| compound | symmetry | system | functional | remark | result | experimental value |
|---|---|---|---|---|---|---|
| Ni | Fm-3m | - | DFT (r2SCAN) | - | density of states within about 0.2 eV of the Fermi level 1.216 states/eV per atom; mean Fermi velocity 3.584 10⁵ m/s; spin polarisation near the Fermi level -76.88 %; largest spin moment on one atom 0.836 μB | ordered moment 0.62 μB (for Ni, neutron scattering) |
| Hf2N2Te | P-3m1 | - | DFT (r2SCAN) | - | elastic constant C33 251.8 GPa; elastic constant C44 84.11 GPa; Poisson's ratio (Hill average) 0.281; longitudinal speed of sound in a polycrystal 4.960 km/s; transverse speed of sound in a polycrystal 2.739 km/s; elastic Debye temperature 358.8 K | - |
| CaMgTi2O6 | Imm2, #44 | - | rSCAN | - | computed band gap 2.8 eV | - |
| ZrAlB4 | Pmmm, #47 | +2% biaxial strain in the (001) plane, other dimensions held | DFT (PBE) | - | mean distance to the nearest neighbour 2.009 Å; shortest distance from Zr to its first shell of neighbours 2.505 Å; longest distance from Zr to its first shell of neighbours 2.532 Å | - |
| HfMoSe4 | P-3m1, #164 | -0.75% biaxial strain in the (0001) plane | PBE+D3(BJ) | - | strain normal to the (0001) plane 0.289 % | - |
| CoFe | Cmmm | -0.5% uniaxial strain along [001] | DFT (PBE) | - | net magnetic moment 2.1 μB/atom | unstrained Fe0.5Co0.5 (Pm-3m): saturation moment per atom 2.42 μB (magnetization) |
| Rb2AgI3 | P-3m1, #164 | - | MACE-MPA-0 (machine-learned potential) | - | lowest optical phonon at the zone centre (negative if imaginary) 15.54 cm⁻¹ | - |
| GaAlAs2 | P3m1, #156 | on the lattice of GaAlP2 | DFT (r2SCAN) | - | hole mass (harmonic mean over directions) 0.250 m_e | - |
| BrF3 (bromine(III) fluoride) | Cmc2_1, #36 | +2% uniaxial strain along [001] | HSE06@PBE | - | computed smallest direct gap 4.266 eV | - |
| ZnTe (zinc telluride) | - | -0.5% biaxial strain in the (001) plane | DFT (PBE) | - | energy relative to the unstrained cell 0.500 meV/atom; mean in-plane stress, positive in tension -0.295 GPa | - |
| LaZnPO | P4/nmm, #129 | -0.5% biaxial strain in the (100) plane | PET-OMAD-S (machine-learned potential) | without LO-TO splitting | highest zone-center phonon frequency 405 cm-1 | - |
| Sc2AgTiN4 | P-6m2, #187 | - | DFT (PBEsol) | - | volume 13 Å³/atom | - |
| Cd3SnS4 | R-3m, #166 | on the lattice of Cd3GeS4 | MS2 | - | density of states within about 0.2 eV of the Fermi level 0.144 states/eV per atom | - |
| WTiO4 | I-4m2, #119 | +1.5% biaxial strain in the (001) plane | DFT (LDA) | - | density of states within about 0.2 eV of the Fermi level 0.330 states/eV per atom; energy relative to the unstrained cell 10.58 meV/atom; mean in-plane stress, positive in tension 10.70 GPa | - |
| In2GeSiO7 | Cm, #8 | +2.4% biaxial strain in the (001) plane | HSE06@PBE | - | computed smallest direct gap 4.022 eV | - |
| Y3GaO6 | Cmc21 | -0.5% uniaxial strain along [001] | DFT (PBEsol) | - | mean electron effective mass 0.46 m_e | - |
| V3MoO6 | R3, #146 | - | DFT (PBEsol) | - | density 5.918 g/cm³; mean distance to the nearest neighbour 1.949 Å; lattice constant a 4.756 Å; lattice constant c 14.82 Å; mean distance from the V site to its 6 nearest neighbours 1.990 Å | - |
| BiSbTe3 | R3m, #160 | +1.5% uniaxial strain along [11-20], other dimensions held | GLLB-SC | - | computed smallest direct gap 0.294 eV | - |
| GaAl2N3 | P6_3mc, #186 | - | DFT (r2SCAN) | - | computed smallest direct gap 3.755 eV | GaAl2N3 (alloy, P63mc): band gap 4.87 eV (film, optical transmittance and reflectance) |
| ZrWMo2N4 | P2/m | at 1.5 GPa | DFT (PBEsol) | - | volume 10 Å³/atom | - |
| NaInW2O8 (sodium indium double tungstate) | P2/c, #13 | P2/c order with 0% unlike pairs | DFT (r2SCAN) | - | formation energy -2.3 eV/atom | - |
| SnSi5C6 | P3m1, #156 | -2.4% biaxial strain in the (0001) plane | HSE06@PBE | - | computed band gap 1.3 eV | - |
| WP (tungsten monophosphide) | P-6m2, #187 | -1.5% biaxial strain in the (0001) plane | WC | - | density of states within about 0.2 eV of the Fermi level 0.357 states/eV per atom; mean Fermi velocity 7.213 10⁵ m/s; energy relative to the unstrained cell 9.014 meV/atom; mean in-plane stress, positive in tension -6.455 GPa | - |
| BaSrFeBiSe6 | F-43m, #216 | at 1 GPa | DFT (PBE) | - | net magnetic moment 0.3 μB/atom | - |
| Ag5PdSn2 | Pmm2, #25 | - | PET-OMAD-S (machine-learned potential) | without LO-TO splitting | highest zone-center phonon frequency 173 cm-1 | - |
| GaP (gallium monophosphide) | - | - | DFT (LDA) | - | hole mass (harmonic mean over directions) 0.198 m_e | hole mass 0.6 m_e (weighted average) |
| In2Ga2AlP5 | C2, #5 | C2 order | GFN1-xTB (tight binding) | - | shear modulus (Hill average) 32.66 GPa; Young's modulus (Hill average) 85.10 GPa; highest zone-centre vibration of the computed cell 394.1 cm⁻¹; energy relative to the Imm2 order -12.84 meV/atom; Poisson's ratio (Hill average) 0.303; Vickers hardness (empirical estimate) 4.932 GPa | - |
| Rb2HgCrF6 | Fm-3m, #225 | - | DFT (r2SCAN) | - | density of states within about 0.2 eV of the Fermi level 0.900 states/eV per atom; spin polarisation near the Fermi level 60.23 %; largest spin moment on one atom 2.452 μB | - |
| NaPt3C | P6/mmm, #191 | - | SevenNet-0 (machine-learned potential) | - | volume 15 Å³/atom | - |
| CrS2 | P-3m1 | - | DFT (r2SCAN) | - | net magnetic moment 0.7 μB/atom | - |
| zinc-blende SiGe | - | -1.6% biaxial strain in the (110) plane | WC | - | energy relative to the unstrained cell 6.572 meV/atom; mean in-plane stress, positive in tension -3.074 GPa | - |
| tetragonal barium lead oxide | I4/mcm, #140 | - | DFT (LDA) | doubtful: the gap is so narrow that the bands may be crossed or inverted | computed band gap 0.1 eV | - |